First-principles data

As measured, ZrSiO4 (phase not stated) has a formation enthalpy of -2036 kJ/mol (298 K). r2SCAN gives scheelite-type zirconium silicate a heat of formation of -3.35 eV atom⁻¹.
r²SCAN+rVV10 predicts that rubidium silver tantalum sulfide (Rb<sub>2</sub>AgTaS<sub>4</sub>) (space group Fddd) has a ρ<sub>calc</sub> of 4.21 g/cm3, a ΔE vs. competing phases of -10 meV/atom and a cohesive energy E<sub>c</sub> of 4.39 eV atom⁻¹.
Experiment gives RbLaSe2 (R-3m) a volume of 33.60 Å³/atom (153 K, diffraction). r²SCAN+rVV10 gives RbLaSe2 (space group R-3m) an average volume per atom of 33.7 A^3/atom.
PBEsol gives the Au-Hf-Al compound Au<sub>2</sub>HfAl (space group Fm-3m) a net magnetic moment μ of 0.00 μB per atom.
r2SCAN predicts that LiZnP (lithium zinc phosphide) (space group P6<sub>3</sub>mc) has a largest eigenvalue of κ<sub>lat</sub> (r2SCAN, phonon BTE, T = 300 K) of 5.50 W/m-K, a thermal-conductivity-weighted median phonon mean free path at room temperature from r2SCAN BTE calculations of 42.9 nm and an average lattice thermal conductivity κ<sub>L</sub> at room temperature without isotope scattering (Boltzmann transport equation, r2SCAN) of 5.57 W/m-K.
PBEsol gives the Nb-Tl compound Nb<sub>3</sub>Tl (space group Pm-3n) a ρ<sub>calc</sub> of 10.91 g/cm3 and a total density of states (TDOS) at E<sub>F</sub> of 1.47 per eV per atom.
r2SCAN predicts that the (111) surface plane of platinum silicide (Pt<sub>4</sub>Si) (space group P4/nmm) has a specific surface energy of 1.74 J m-2.
r2SCAN gives potassium thallium oxide (KTlO<sub>2</sub>) (space group R-3m) a ρ<sub>calc</sub> of 7.28 g/cm3, a ΔE vs. competing phases of -131 meV/atom and a cohesive energy E<sub>c</sub> of 3.34 eV atom⁻¹.
r2SCAN predicts that L10 PtHg has a computed energy band gap of 0.00 eV.
HSE06 gives alpha-titanium nitride bromide a computed minimum direct band gap of 1.60 eV.
r2SCAN gives potassium zinc phosphide (KZnP) (space group P6<sub>3</sub>/mmc) a computed energy band gap of 1.35 eV.
In experiments on Li2Te (Fm-3m), the volume is 22.93 Å³/atom (diffraction). the RPA on the volume (on PBE's orbitals) gives antifluorite Li2Te (space group Fm-3m) a RPA equilibrium volume of 22.54 A^3/atom.